{"formula": "Hf3SSe5", "sg": "P3m1", "case": "at 2 GPa", "xc": "PBE+D3(BJ)", "atomic volume [Å^3/atom]": 22.6}
{"formula": "Co9Mg5P7", "sg": "P-6", "xc": "GGA-PBEsol", "atomic volume [Å^3/atom]": 12.2}
{"formula": "B31 manganese monophosphide", "case": "-1.5% uniaxial strain along [010]", "measured": "unstrained MnP (Pnma): volume = 12.34 Å³/atom (diffraction)", "xc": "GGA-PBE", "atomic volume [Å^3/atom]": 11.8}
{"formula": "CoNiGeSi", "sg": "Pmm2", "xc": "optB86b-vdW", "remark": "doubtful: it relaxed to a cell whose proportions differ from the given one's by over 8%", "atomic volume [Å^3/atom]": 12.1}
{"formula": "WHfC", "sg": "P3m1", "xc": "revPBE", "atomic volume [Å^3/atom]": 14.3}
{"formula": "TaBiPb2O6", "sg": "R-3", "case": "-2% uniaxial strain along [11-20]", "xc": "MACE-MPA-0 (machine-learned potential)", "atomic volume [Å^3/atom]": 15.5}
{"formula": "TaMoAs3", "sg": "C2/m", "xc": "GGA-PBE", "atomic volume [Å^3/atom]": 18.3}
{"formula": "lithium aluminum ditelluride", "sg": "R3m", "xc": "PET-OMat-S (machine-learned potential)", "atomic volume [Å^3/atom]": 30.6}